Simulation summary

| Crystal | Symmetry | Case | Functional | Remark | Net magnetic moment [μB per atom] | experimental value |
|---|---|---|---|---|---|---|
| Zr4HfCrN6 | C2/m | - | HSE06 | - | 0.1 | - |
| B2 CoFe | Pm-3m | +0.8% uniaxial strain along [001] | PBEsol | - | 2.2 | unstrained CoFe (ordered CsCl type, Pm-3m): saturation moment per atom 2.5 μB (298 K, atomically ordered, approximate value) |
| tetragonal Co4LiIn3 | P4/mmm, No. 123 | - | OFR2 | - | 0.5 | - |
| Co3AgCu4 | Pmm2 | - | LDA | - | 0.5 | - |
| triclinic PbFe4As10O22 | P-1, No. 2 | +1% biaxial (001) strain at constant perpendicular cell length | r²SCAN | not the ground state | 0.5 | - |
| Ti2Ir5Mn | Amm2 | - | PBEsol | - | 0.4 | - |
| Nb2MnAu9 | P4/mmm | - | HSE06 | - | 0.8 | - |
| orthorhombic MnCoB2 | Pmc2_1, No. 26 | at 6 gigapascals | SCAN | - | 0.6 | Co0.5Mn0.5B (alloy, Pnma) at ambient pressure: saturation moment per atom 0.4245 μB (VSM) |